First-principles data

rock-salt TiC in Fm-3m was studied in r2SCAN, where its volume equals 10.1 Å³ per atom. Experimentally, it has a volume of 10.13 Å³/atom (diffraction).